{"formula": "scheelite LuVO₄", "xc": "HSE06", "computed smallest valence-to-conduction band separation at the same k-point [eV]": 4.17, "experiment": "LuVO4 (I41/amd): band gap 3.76 eV (optical absorption)"}
{"formula": "Li2Mg5Ni3O10", "sg": "P-1", "xc": "HSE06", "computed smallest valence-to-conduction band separation at the same k-point [eV]": 2.71, "mass per unit volume [g cm⁻³]": 4.41}
{"formula": "WO3", "sg": "P31c", "xc": "HSE06", "computed smallest valence-to-conduction band separation at the same k-point [eV]": 3.77, "experiment": "WO3 (P21/c): smallest direct gap 3.5 eV (direct optical gap, photoelectrochemical)"}
{"formula": "ordered Ta₀.₅Nb₀.₅I₄", "sg": "Cc", "xc": "HSE06", "computed smallest valence-to-conduction band separation at the same k-point [eV]": 1.19}
{"formula": "Ca₂RhNbO₆", "sg": "P2₁/c", "xc": "HSE06", "computed smallest valence-to-conduction band separation at the same k-point [eV]": 1.26}
{"formula": "CsInTe₂", "sg": "I4/mcm", "xc": "HSE06", "computed smallest valence-to-conduction band separation at the same k-point [eV]": 2.42}
{"formula": "MgHfF₆", "sg": "P4₂/m", "xc": "HSE06", "computed smallest valence-to-conduction band separation at the same k-point [eV]": 9.49}
{"formula": "Sn2IF3", "sg": "P-3m1", "xc": "HSE06", "computed smallest valence-to-conduction band separation at the same k-point [eV]": 3.14, "mass per unit volume [g cm⁻³]": 4.25, "energy relative to competing phases [meV/atom]": -5}
{"formula": "LiB₃O₅", "sg": "Pna2₁", "xc": "HSE06", "computed smallest valence-to-conduction band separation at the same k-point [eV]": 9.83, "mass per unit volume [g cm⁻³]": 3.01, "experiment": "LiB3O5 (orthorhombic, Pna21): density 2.48 g/cm³"}
{"formula": "CoTeO₄", "sg": "P2₁/c", "xc": "r²SCAN+U", "computed smallest valence-to-conduction band separation at the same k-point [eV]": 1.25, "experiment": "band gap 2.42 eV (dirutile-type monoclinic, optical absorption spectroscopy)"}
{"formula": "orthorhombic AgAlO₂", "xc": "PBE", "computed smallest valence-to-conduction band separation at the same k-point [eV]": 1.03}
{"formula": "IO₂", "sg": "C2", "xc": "HSE06", "computed smallest valence-to-conduction band separation at the same k-point [eV]": 3.70}
{"formula": "MnCrI₅", "sg": "C2/m", "xc": "r²SCAN+U", "computed smallest valence-to-conduction band separation at the same k-point [eV]": 1.19}
{"formula": "LuBi₂O₄I", "sg": "P4/mmm", "xc": "HSE06", "computed smallest valence-to-conduction band separation at the same k-point [eV]": 2.73, "mass per unit volume [g cm⁻³]": 8.99, "energy relative to competing phases [meV/atom]": -51}
{"formula": "NbSe₂Cl₂", "sg": "C2/m", "xc": "HSE06", "computed smallest valence-to-conduction band separation at the same k-point [eV]": 1.59}
{"formula": "SrPb₂TeO₆", "sg": "Fm-3m", "xc": "r²SCANh", "computed smallest valence-to-conduction band separation at the same k-point [eV]": 3.44, "mass per unit volume [g cm⁻³]": 7.92, "energy relative to competing phases [meV/atom]": 124}
{"formula": "PBr4Cl3", "sg": "P21/m", "xc": "HSE06", "computed smallest valence-to-conduction band separation at the same k-point [eV]": 2.97}
{"formula": "CaNbO₂N", "sg": "I2₁2₁2₁", "xc": "HSE06", "computed smallest valence-to-conduction band separation at the same k-point [eV]": 1.87}
{"formula": "MgAl₂SiAs₄", "sg": "I-4", "xc": "HSE06", "computed smallest valence-to-conduction band separation at the same k-point [eV]": 1.86}
{"formula": "Li₂SrSnS₄", "sg": "I-42m", "xc": "HSE06", "computed smallest valence-to-conduction band separation at the same k-point [eV]": 3.65, "experiment": "band gap 3.1 eV (tetragonal)"}
{"formula": "Lu3O4I", "sg": "P4/mmm", "xc": "HSE06", "computed smallest valence-to-conduction band separation at the same k-point [eV]": 2.58}
{"formula": "Ac₂MgVO₆", "sg": "R-3", "xc": "r²SCAN+U", "computed smallest valence-to-conduction band separation at the same k-point [eV]": 1.25}
{"formula": "ThGeO₄", "sg": "I4₁/amd", "xc": "HSE06", "computed smallest valence-to-conduction band separation at the same k-point [eV]": 5.99}
{"formula": "NbVO₄", "sg": "I-4", "xc": "r²SCAN+rVV10", "computed smallest valence-to-conduction band separation at the same k-point [eV]": 0.46}